According to r²SCAN, a (11$\bar{2}$0) slab of hexagonal PtAu intermetallic in P$\bar{6}$m2 (5.6 Å thick) has a work function of 5.3 eV. According to GGA-PBEsol, a (110) slab of cubic TiMoRe$_2$ intermetallic in Fm$\bar{3}$m (6.6 Å thick) (remark: doubtful: it includes the strain energy of another functional's geometry) has a surface energy of 3.6 J/m². At the vdW-DF-cx level, a free-standing 2D crystal of rhombohedral lead tin selenide (PbSnSe$_3$) in R3m (3L) shows a density of states within about 0.2 eV of the Fermi level of 0.302 states/eV per atom. According to r²SCAN, a substitutional B impurity at the C site (site 2 of 2) in trigonal Pb$_3$C$_2$Ge in P3m1 (12.5% B substitution) has a lattice constant a of 3.941 Å, a lattice constant c of 10.19 Å, a mean distance from the doped site to its 4 nearest neighbours of 2.365 Å and a change in volume per atom of -0.178 %. According to GGA-PBEsol, B20 RhGe has an energy of formation of -0.6 eV per atom. Measurements on RhGe (Pnma) find a formation enthalpy of -110 kJ/mol (by direct synthesis calorimetry). At the r²SCAN+D4 level, a (110) slab of orthorhombic Li$_2$SiO$_3$ in Cmc2$_1$ (9.2 Å thick) shows an electron affinity of 2.1 eV. At the LDA level, a (001) slab of cubic yttrium boride (YB$_{12}$) in Fm$\bar{3}$m (11.2 Å thick) shows a density of states within about 0.2 eV of the Fermi level of 0.173 states/eV per atom. According to GGA-PBEsol, orthorhombic CrAs has a lattice constant a of 5.586 Å, a lattice constant b of 3.471 Å, a lattice constant c of 6.188 Å, a density of 7.027 g/cm³, a mean distance to the nearest neighbour of 2.429 Å and a shortest distance between two atoms of 2.429 Å. As measured, it has a = 5.741, b = 3.486, c = 6.222 Å (diffraction, on the paper's own axes) and a density of 6.81 g/cm³ (B31 (MnP type)). According to HSE06@PBE, a (100) slab of orthorhombic lead cadmium sulfide (PbCd$_2$S$_3$) in Imm2 (4.2 Å thick) has a calculated smallest direct gap of 3.400 eV. According to r²SCAN+D3(BJ), HfSnTe4 in P2/m has a density of states within about 0.4 eV of the Fermi level of 0.376 states/eV per atom. At the MACE-MPA-0 (machine-learned potential) level, N substituting for O (next to 1 Ti and 2 Zr) in ZrTiO4 in Pmc21 (1 in 16) (remark: doubtful) shows a substitution energy of 4.6 eV. According to LDA, the (11-20) surface of α-MnTe in P63/mmc (8.4 Å film) (remark: not the ground state) has a calculated band gap of 0.0 eV. Experiment gives bulk MnTe (hexagonal, P63/mmc) an optical gap of 1.25 eV (300 K, optical absorption and reflection).